DFT results

Hf<sub>2</sub>Zr<sub>3</sub>VN<sub>6</sub> (space group P3m1) by PET-OMAD-S (machine-learned potential) -> compression modulus 248 GPa
CsCl-type LaMg by DFT (PBE) -> cell volume per atom 31.1 Å³/atom; vs observed: volume = 31.29 Å³/atom (diffraction)
TaTi<sub>3</sub>Si<sub>4</sub> (space group Pmmm) by PET-OMAD-S (machine-learned potential) (remark: without LO-TO splitting) -> highest Γ-point phonon frequency 394 cm^-1
ZrVN<sub>2</sub> (space group R-3m) by DFT-LDA -> computed band gap 0.00 eV
ordered ZnSe<sub>0.5</sub>Te<sub>0.5</sub> (space group R3m) by DFT (PBE) (remark: without LO-TO splitting) -> highest Γ-point phonon frequency 199 cm^-1
rutile (TiO<sub>2</sub>), -1% uniaxial strain along [100] by r2SCAN meta-GGA -> computed direct gap E<sub>g</sub>,dir 2.390 eV; vs observed: unstrained TiO2 (rutile, P42/mnm): smallest direct gap = 3.2 eV
HfNbV<sub>2</sub>O<sub>8</sub> (space group P2), spins ferromagnetic by optB86b-vdW -> magnetic moment per atom 0.25 μ_B/atom
high quartz (SiO<sub>2</sub>), +2% uniaxial strain along [0001] by GLLB-SC (remark: doubtful) -> directional harmonic mean hole mass ⟨1/m<sub>h</sub>*⟩⁻¹ 2.475 m₀
B20 AlPt (space group P213) by DFT (PBEsol) -> volumetric mass density 12.78 g cm⁻³, ⟨d<sub>NN</sub>⟩ 2.597 angstrom, cell parameter a 4.868 angstrom, Al-site bond length averaged over the 7 nearest neighbours 2.605 angstrom; vs observed: density = 12.8 g/cm³ (X-ray), a = 4.866 Å (FeSi type)
MnFe<sub>2</sub>Co<sub>2</sub>Ni<sub>7</sub> (space group Pmmm), -3% biaxial strain in the (001) plane, other dimensions held by DFT (PBE) (remark: doubtful) -> total energy per atom referenced to zero strain 28.35 meV per atom
ScGa<sub>2</sub>Al<sub>3</sub>N<sub>6</sub> (space group Cm) by DFT (PBE) -> formation energy per atom -1.06 eV/atom
LiBiNb<sub>2</sub>O<sub>6</sub> (space group P4/mmm) by DFT (PBEsol) -> mean density of states in a window of roughly ±0.2 eV centred on E<sub>F</sub> 0.406 states/eV per atom
WAg (space group Cmmm) by DFT (PBEsol) -> mean density of states in a window of roughly ±0.2 eV centred on E<sub>F</sub> 0.696 states/eV per atom, mean Fermi velocity ⟨v<sub>F</sub>⟩ 5.576 10⁵ m/s
La<sub>2</sub>YAlO<sub>6</sub> (space group P3m1) by DFT (PBE) -> volumetric mass density 5.678 g cm⁻³, ⟨d<sub>NN</sub>⟩ 2.200 angstrom, cell parameter a 3.731 angstrom, c 11.88 angstrom, Al-site bond length averaged over the 4 nearest neighbours 2.065 angstrom
ordered InP<sub>0.5</sub>As<sub>0.5</sub> (space group R3m), -3% biaxial strain in the (0001) plane by GFN1-xTB (tight binding) -> total energy per atom referenced to zero strain 15.49 meV per atom, mean biaxial stress (tension positive) -3.083 GPa
BaMg14Ga (space group Amm2) by DFT-LDA -> maximum first-shell Mg–neighbour separation r<sub>max</sub> 3.442 angstrom
Li<sub>2</sub>VTe<sub>2</sub> (space group P-4m2) by HSE03 -> computed band gap 0.00 eV
CuAlO<sub>2</sub> (space group P3m1) by PBE+U -> mean Fermi velocity ⟨v<sub>F</sub>⟩ 1.318 10⁵ m/s
Ga<sub>3</sub>Te<sub>2</sub>Se, atomically thin sheet by DFT (PBE) (remark: doubtful) -> E<sub>vac</sub> − E<sub>CBM</sub> 3.79 eV
RePdAs (space group P-62m) by MACE-MPA-0 (machine-learned potential) (remark: doubtful: it relaxed to a cell whose proportions differ from the given one's by over 8%) -> stiffness matrix element C11 232.9 GPa, stiffness matrix element C12 343.4 GPa, stiffness matrix element C13 256.5 GPa, stiffness matrix element C33 284.4 GPa, stiffness matrix element C44 81.55 GPa
FeCo<sub>2</sub>NiB<sub>2</sub> (space group Cm) by PET-OMat-S (machine-learned potential) -> formation energy per atom -0.26 eV/atom
K<sub>2</sub>TaSbO<sub>6</sub> (space group Fm-3m) by DFT (PBEsol) -> m<sub>e</sub>* 0.36 m₀
HfZrNbS<sub>6</sub> (space group P3m1), -1.2% biaxial strain in the (0001) plane by PBE+D3(BJ) -> computed band gap 0.00 eV
Pb2SnTiO6 (space group Pmm2) by r2SCAN meta-GGA -> directional harmonic mean hole mass ⟨1/m<sub>h</sub>*⟩⁻¹ 0.604 m₀